First-principles data

## NaCa2Mn2(AsO4)3 in I4_1/acd
r2SCAN+U results
remark: the magnetic order is undecided
largest atomic moment: 4.24 μB
magnetisation: 0.00 T
lead of parallel spins over the best other order: -2 meV per magnetic atom

## SrBi2O4 in C2/m, Pb on Bi's site
r2SCAN+rVV10, against HSE06's band edges results
remark: relaxed again to a c axis 7% shorter than its try's
defect's acceptor level, above the valence-band top: 1.25 eV
defect's deepest level, from the nearer band edge: 1.25 eV

## In2Ti4O9 in P-1
r2SCAN+rVV10 results
energy of formation: -2.83 eV per atom

## magnesium aluminate (MgAl2O4) in P3m1, substitutional N on the O site
the study of a defect (r2SCAN, against HSE06's band edges) results
defect's formation energy in mid-gap, under the growth that favours it: 1.29 eV

## PbTi3O7 in R-3
r²SCAN results
density: 5.03 g/cm³
cohesive energy: 6.26 eV/atom
expt.: PbTi3O7 (monoclinic, P21/m): density 5790 kg/m³

## nickel monophosphide (NiP) in Cmc2_1
r²SCAN results
volume: 12.4 Å³ per atom
expt.: NiP (Pbca): volume 12.72 Å³/atom (diffraction)

## NdCuCl4(101) surface in I4_1/a
r2SCAN+rVV10 results
surface energy: 0.32 J/m²

## CaMgSnS4 in Pnma
r2SCAN+U, scaled to measurement results
energy of Mn²⁺'s emission from r2SCAN+U: 1.63 eV

## Pt3Ag in R-3m
r²SCAN results
shear modulus: 59 GPa
Young's modulus: 161 GPa

## As4O8 in C2/c
HSE06 results
calculated band gap: 4.90 eV

## K3Ir6Ge5Si in Imm2
r²SCAN results
shear modulus: 47 GPa
Young's modulus: 112 GPa

## Sc5Ti4N7 in Cm
r²SCAN results
density: 4.51 g/cm³
energy above competing phases: 69 meV/atom
cohesive energy: 6.36 eV/atom
states at Fermi level: 0.33 per eV per atom

## NaNi2CoO4(001) surface in P2_1/m
RPBE results
adsorption energy of H by RPBE: 0.06 eV

## CsAlS2 in C2/c
r²SCAN results
shear modulus: 9 GPa
Young's modulus: 22 GPa

## CoNiSn in P6_3/mmc
r²SCAN results
calculated band gap: 0.00 eV

## Hf3CN2 in Immm
r²SCAN results
shear modulus: 191 GPa
Young's modulus: 463 GPa

## Mn6Sn2B in P-62m
r2SCAN, with faces that a learned potential relaxed and DFT didn't results
formation energy of a 5 nm particle, from slabs that a learned potential relaxed and DFT didn't: 0.123 eV per atom

## KBa2Y(CN2)4 in P422
r²SCAN results
energy of formation: -0.84 eV per atom

## Rb3AsSe3 in P213
HSE06 results
calculated band gap: 2.99 eV

## B2 FeCo in Pm-3m
BEEF-vdW results
largest atomic moment: 2.89 μB
magnetisation: 2.28 T
size of the spin polarisation at Fermi level: 54 %
lead of parallel spins over the best other order: 237 meV per magnetic atom
expt.: ordered moment 2.8 μB (for Fe, ordered alloy, approximate, neutron diffraction and magnetization), saturation magnetisation 2.433 T (wairauite)

## Ba8Cu4(BO4)(AsO4)6(ClO4) in Pm
r2SCAN+U results
net moment: 0.00 μB per atom

## BiAlTeO6 in P312
a fit to the RPA's screening (on r2SCAN's bands) results
inverse range of the screening: 1.38 Å⁻¹

## RbTa9C9 in P4/mmm
r²SCAN results
bulk modulus: 197 GPa

## MoSi2N4 in P6_3/mmc
the study of doping limits (r2SCAN+rVV10, against HSE06's band edges) results
n-type doping limit below the conduction-band bottom: 0.07 eV
p-type doping limit above the valence-band top: -0.57 eV
higher doping limit: 0.07 eV

## bixbyite lanthanum oxide, F at an interstitial site
r2SCAN, against HSE06's band edges results
defect's donor level, below the conduction-band bottom: 3.88 eV
defect's deepest level, from the nearer band edge: 1.05 eV
defect's acceptor level, above the valence-band top: 1.05 eV

## TaNb(110) surface in Cmmm
r²SCAN results
surface energy: 2.72 J/m²

## Li4TeO5 in P-1
HSE06 results
calculated band gap: 4.95 eV

## CsZn4(BO3)3 in P2/c
r²SCAN results
net moment: 0.00 μB per atom

## Li2MgHfZrN4 in P3m1, neutral N vacancy
r²SCAN results
change of the net moment by a vacancy: 0.00 μB

## Cu2HgSnSe2S2 in C2
r2SCAN+rVV10 results
volume: 22.6 Å³ per atom

## Ni6In4SnBi3 in R3m
r²SCAN results
energy of formation: -0.12 eV per atom

## B6AsP5(100) surface in C2
r²SCAN results
surface energy: 1.95 J/m²